W3MoS4Te4 in P3m1, -2% biaxial strain in the (0001) plane
functional: r²SCAN+D3(BJ)
lowest ω_opt(Γ) (< 0 if imaginary): 16.02 cm^-1

HfZrGe2O8 in Cm, at 10 GPa
functional: r2SCAN meta-GGA
computed minimum direct energy gap: 4.779 eV

YLa3O in Pm-3m, pressurized to 1 GPa
functional: AM05
volume per atom: 26.1 A^3/atom

IrTaV2 in P42/mmc
functional: r²SCAN+rVV10+SOC
density of states within about 0.2 eV of the Fermi energy: 0.618 states/eV per atom

ordered In0.5Al0.5P in P3m1, uniaxial strain ε = -0.75% along [0001]
functional: HSE06 hybrid DFT
computed minimum direct energy gap: 2.449 eV
experimental value: In0.5Al0.5P (alloy, F-43m): smallest direct gap = 2.69 eV (film, 5 K)

Cu2La2I in P-6m2, fixed La2Ni2I cell
functional: r2SCAN meta-GGA
phonon contribution to the basal-plane electrical resistivity at 300 K: 77.13 μΩ·cm
phonon-limited resistivity along the c axis at 300 K: 501.8 μΩ·cm
electron-phonon interaction constant lambda: 0.683
electronic mean free path at T = 300 K: 2.373 nm

SrHOBr in P3m1
functional: r²SCAN+D4
direction-averaged optical dielectric constant: 3.003
static refractive index n(0) averaged over directions: 1.733
birefringence Δn (ne − no): -0.042

TiMg2O4 in C2/m
functional: HSE06 hybrid DFT
volume per atom: 11.5 A^3/atom